With evGW0@r2SCAN, we obtain for PbH2CdO2Cl2 [P3m1] a computed band-gap energy of 4.0 eV.
Calculations on HgSe [R3m] with HSE06 yield a computed band-gap energy of 0.0 eV. Measurements on HgSe (F-43m) find a band gap of 0.0 eV (zero-gap material).
With HSE06, we obtain for NbRh₂Hg [I4/mmm] ((001) in-plane biaxial strain of +1%) a computed band-gap energy of 0.0 eV.
With LC-ωPBE, we obtain for Na₄SeS [P4/mmm] a computed band-gap energy of 7.9 eV.
Calculations on B1 NaBr with TPSSh yield a computed band-gap energy of 5.2 eV. In the lab, it shows a band gap of 7.5 eV (rock-salt, approximate).
Calculations on Ir4P4TeSe3 [R3] with PBEsol yield a computed band-gap energy of 1.0 eV.
With mBEEF, we obtain for Ta₂NbV₃Mn₆ [Cmmm] (ε_biax = +3% in the (010) plane, all other strains zero) a computed band-gap energy of 0.0 eV.
With HSE06, we obtain for Ruddlesden-Popper Sr2TiO4 [I4/mmm] a computed band-gap energy of 3.5 eV. In experiments on it, the optical gap is 3.46 eV (from a Tauc plot for an indirect gap, at an unstated temperature, by diffuse reflectance, on a powder).
Calculations on Ti2NAs [R3m] with HSE12 yield a computed band-gap energy of 0.0 eV.
Calculations on Ga₅B₃As₈ [R3m] with r2SCAN0 yield a computed band-gap energy of 1.7 eV.
Calculations on TaPd₂In [P4/mmm] with HSE06 yield a computed band-gap energy of 0.0 eV.
Calculations on ScNbFe₄ [F4̄3m] with r2SCAN+rVV10 yield a computed band-gap energy of 0.0 eV.
Calculations on AgBC₄N₄ [P4̄3m] (-2% [001] uniaxial strain) with HSE06 yield a computed band-gap energy of 5.9 eV.
Calculations on Cd₄S₃Te [Cm] (uniaxially strained by -1.5% along [100], zero transverse strain) with HSE06 yield a computed band-gap energy of 1.4 eV.
With DD-r2SCANH, we obtain for Li₂BaTiO₄ [I4̄2m] a computed band-gap energy of 7.5 eV.
With r2SCAN, we obtain for TaWPd₂ [P4mm] a computed band-gap energy of 0.0 eV.
With TPSS, we obtain for NaRhO₂ [Fd3̄m] a computed band-gap energy of 1.5 eV. In the lab, NaRhO2 (R-3m) shows a band gap of 1.8 eV (298 K, UV-vis diffuse reflectance).
With WC, we obtain for Sn₅Se₃Te₂ [Immm] (with the lattice vectors of Pb₅Se₃Te₂) a computed band-gap energy of 0.0 eV.
Calculations on CsKLi₂S₂ [P4mm] (with the lattice vectors of CsKLi₂Se₂) with DD-RSH-CAM yield a computed band-gap energy of 4.1 eV.
With HISS, we obtain for Ti₂Bi [I4/mmm] (ε_biax = +3% in the (100) plane, all other strains zero) a computed band-gap energy of 0.0 eV.
Calculations on MnPt₃Ga₂ [P3̄m1] with HSE06 (remark: not the ground state) yield a computed band-gap energy of 0.0 eV.
With HISS+SOC, we obtain for BaCu₂Al [C2/m] a computed band-gap energy of 0.0 eV.
With PBEsol0, we obtain for tetragonal ZrO₂ ([100], [001] shear strain component = +3%) a computed band-gap energy of 6.4 eV. When unstrained ZrO2 (tetragonal, P42/nmc) is measured, the band gap is 5.8 eV.
Calculations on La2InGaO6 [R-3] with PBE0 yield a computed band-gap energy of 5.8 eV.
Calculations on Rb3NaH4Po4 [Imm2] with PBEsol yield a computed band-gap energy of 0.0 eV.
With DD-r2SCANH, we obtain for CdSnBr₆ [R3̄] a computed band-gap energy of 2.6 eV.
With r2SCAN, we obtain for KNa4CuO2Se [P4/mmm] (-3% uniaxial strain along [001]) a computed band-gap energy of 2.0 eV.
With AM05, we obtain for KTlI2 [R3m] (+4.5% uniaxial strain along [11-20], other dimensions held) a computed band-gap energy of 2.9 eV.
Calculations on Sn₃GeO₈ [P4̄m2] ((110) in-plane biaxial strain of -2%) with GW (G₀W₀@r2SCAN) yield a computed band-gap energy of 3.3 eV.
Calculations on BaLaNi₂As₂ [P3̄m1] with HISS yield a computed band-gap energy of 0.0 eV.
Calculations on Zr₄CdGa [I422] (-2% [110] uniaxial strain) with r2SCAN+SOC yield a computed band-gap energy of 0.0 eV.
With r2SCAN, we obtain for TaCr₂ [I4₁/amd] a computed band-gap energy of 0.0 eV.